{"compound": "tetragonal rutile stannic oxide", "method": "rev-vdW-DF2", "magnetic moment [μB per atom]": 0.0}
{"compound": "orthorhombic NiUO4", "space_group": "Imma", "method": "r2SCAN+U", "bulk elastic modulus [GPa]": 122}
{"compound": "monoclinic palladium diselenide", "space_group": "C2/c", "system": "sodium interstitial defect (Na_i)", "method": "the study of a defect (r2SCAN, against HSE06's band edges)", "ΔEf of the defect at midgap under optimal growth conditions for its formation [eV]": 1.22, "midgap interstitial formation energy E_form relative to the elemental phase [eV]": -0.68}
{"compound": "pyrite-type ZnSe2", "space_group": "Pa-3", "method": "HSE06", "average volume per atom [A^3/atom]": 21}
{"compound": "triclinic MoTe6O6F30", "space_group": "P-1", "system": "neutral vacant tellurium site (VTe)", "method": "r2SCAN+rVV10", "vacancy-induced Δμ_tot [μB]": 0.00}
{"compound": "triclinic InPO4·H2O", "space_group": "P-1", "method": "derived from HSE06, and from the study of self-trapping (r2SCAN, with the carrier's self-interaction removed), with any spin-orbit correction", "calculated energy gap, corrected for any spin-orbit coupling, minus the depth of the self-trapped hole (STH) state measured from the VBM [eV]": 3.02}
{"compound": "perovskite calcium titanium oxide", "space_group": "Pnma", "system": "(120) facet", "method": "r2SCAN+U+rVV10", "surface energy [J/m^2]": 1.5}
{"compound": "triclinic FeSc7W12O48", "space_group": "P1", "system": "pH: 7", "method": "a Pourbaix diagram (r2SCAN, with tabulated energies of ions and oxides)", "Gibbs free energy relative to the stable Pourbaix phases at 1.23 V and pH 7 [eV atom⁻¹]": 0.04, "dissolved plus gaseous atom fraction on an O- and H-free basis (pH = 7, E = 1.23 V) [%]": 54, "Pilling–Bedworth ratio for the O-containing solids formed at pH 7 and 1.23 V": 0.2}